PbTi₂O₆ (Pbcn), pH: 7 / a Pourbaix diagram (r²SCAN, with tabulated energies of ions and oxides) / Pourbaix decomposition energy at pH 7 and 1.23 V 0.02 eV per atom / atomic fraction lost to dissolution or gas evolution at pH 7 and 1.23 V (excluding O and H) 0.00 % / volume of oxygen-bearing solid decomposition products relative to the original volume at 1.23 V and pH 7 1.0
ScNi₄P₃ (P4/mmm), pH: 7 / a Pourbaix diagram (r²SCAN, with tabulated energies of ions and oxides) / Pourbaix decomposition energy at pH 7 and 1.23 V 4.90 eV per atom / atomic fraction lost to dissolution or gas evolution at pH 7 and 1.23 V (excluding O and H) 75 % / volume of oxygen-bearing solid decomposition products relative to the original volume at 1.23 V and pH 7 1.2
CaZn (Cmcm), pH: 7 / a Pourbaix diagram (r²SCAN, with tabulated energies of ions and oxides) / Pourbaix decomposition energy at pH 7 and 1.23 V 5.36 eV per atom / atomic fraction lost to dissolution or gas evolution at pH 7 and 1.23 V (excluding O and H) 100 % / volume of oxygen-bearing solid decomposition products relative to the original volume at 1.23 V and pH 7 0.0
CaScBi (I4/mmm), pH: 7 / a Pourbaix diagram (r²SCAN, with tabulated energies of ions and oxides) / Pourbaix decomposition energy at pH 7 and 1.23 V 5.76 eV per atom / atomic fraction lost to dissolution or gas evolution at pH 7 and 1.23 V (excluding O and H) 33 % / volume of oxygen-bearing solid decomposition products relative to the original volume at 1.23 V and pH 7 0.8
LiMgPtGe (F4̄3m), pH: 7 / a Pourbaix diagram (r²SCAN, with tabulated energies of ions and oxides) / Pourbaix decomposition energy at pH 7 and 1.23 V 3.67 eV per atom / atomic fraction lost to dissolution or gas evolution at pH 7 and 1.23 V (excluding O and H) 75 % / volume of oxygen-bearing solid decomposition products relative to the original volume at 1.23 V and pH 7 0.5
ZrTa₂C₃ (P3̄m1), pH: 7 / a Pourbaix diagram (r²SCAN, with tabulated energies of ions and oxides) / Pourbaix decomposition energy at pH 7 and 1.23 V 6.48 eV per atom / atomic fraction lost to dissolution or gas evolution at pH 7 and 1.23 V (excluding O and H) 50 % / volume of oxygen-bearing solid decomposition products relative to the original volume at 1.23 V and pH 7 1.7
Co₃Ni₁₃ (Im3̄m), pH: 7 / a Pourbaix diagram (r²SCAN+rVV10, with tabulated energies of ions and oxides) / Pourbaix decomposition energy at pH 7 and 1.23 V 2.53 eV per atom / atomic fraction lost to dissolution or gas evolution at pH 7 and 1.23 V (excluding O and H) 81 % / volume of oxygen-bearing solid decomposition products relative to the original volume at 1.23 V and pH 7 0.5
Y2O2(O2) (C2/m), pH: 7 / a Pourbaix diagram (r²SCAN, with tabulated energies of ions and oxides) / Pourbaix decomposition energy at pH 7 and 1.23 V 0.18 eV per atom / atomic fraction lost to dissolution or gas evolution at pH 7 and 1.23 V (excluding O and H) 100 % / volume of oxygen-bearing solid decomposition products relative to the original volume at 1.23 V and pH 7 0.0
Sr₃Ta₄O₁₂ (Im3̄m), pH: 7 / a Pourbaix diagram (r²SCAN, with tabulated energies of ions and oxides) / Pourbaix decomposition energy at pH 7 and 1.23 V 0.31 eV per atom / atomic fraction lost to dissolution or gas evolution at pH 7 and 1.23 V (excluding O and H) 29 % / volume of oxygen-bearing solid decomposition products relative to the original volume at 1.23 V and pH 7 0.8
Sc₃Zn₁₁ (Immm), pH: 7 / a Pourbaix diagram (r²SCAN, with tabulated energies of ions and oxides) / Pourbaix decomposition energy at pH 7 and 1.23 V 4.47 eV per atom / atomic fraction lost to dissolution or gas evolution at pH 7 and 1.23 V (excluding O and H) 79 % / volume of oxygen-bearing solid decomposition products relative to the original volume at 1.23 V and pH 7 0.4
anti-CdI2-type Ti₂O (P3̄m1), pH: 7 / a Pourbaix diagram (r²SCAN, with tabulated energies of ions and oxides) / Pourbaix decomposition energy at pH 7 and 1.23 V 4.32 eV per atom / atomic fraction lost to dissolution or gas evolution at pH 7 and 1.23 V (excluding O and H) 0.00 % / volume of oxygen-bearing solid decomposition products relative to the original volume at 1.23 V and pH 7 1.7
HfVP (Pnma), pH: 7 / a Pourbaix diagram (r²SCAN, with tabulated energies of ions and oxides) / Pourbaix decomposition energy at pH 7 and 1.23 V 8.06 eV per atom / atomic fraction lost to dissolution or gas evolution at pH 7 and 1.23 V (excluding O and H) 67 % / volume of oxygen-bearing solid decomposition products relative to the original volume at 1.23 V and pH 7 0.8